Crystal; Symmetry; measured; Functional; Average volume per atom [Å³ per atom]
Y2Sc6AlInN10; Pm; -; GGA-PBEsol; 11.7
B20 NiSi; P213; NiSi (Pnma): volume = 12.09 Å³/atom (diffraction); GGA-PBEsol; 11.1
titanium orthosilicate; #65; -; SevenNet-l3i5 (machine-learned potential); 9.3
Mg₄ZnCdO₆; #6; -; RPBE; 10.7
AlYO₃; #156; AlYO3 (P63/mmc): volume = 12.34 Å³/atom (diffraction); LDA; 11.4
ordered Zr₀.₅Ti₀.₅Te₂; #10; -; PBE+D3(BJ); 26.5
beta-tin Si; I41/amd; Si (Fd-3m): volume = 20.02 Å³/atom (298 K, diffraction); SCC-DFTB (tight binding); 16.6
MgSnO3; Cm; -; rigid-ion Morse (force field); 11.3
FeCo₅; #10; -; GGA-PBEsol; 10.6
InAlO3; R3c; -; SevenNet-l3i5 (machine-learned potential); 10.6
ordered In₀.₅Ga₀.₅N; #115; -; GGA-PBE; 14.1
W₂MoGeSi₅; #42; -; PET-MAD-S 1.6 (machine-learned potential); 13.6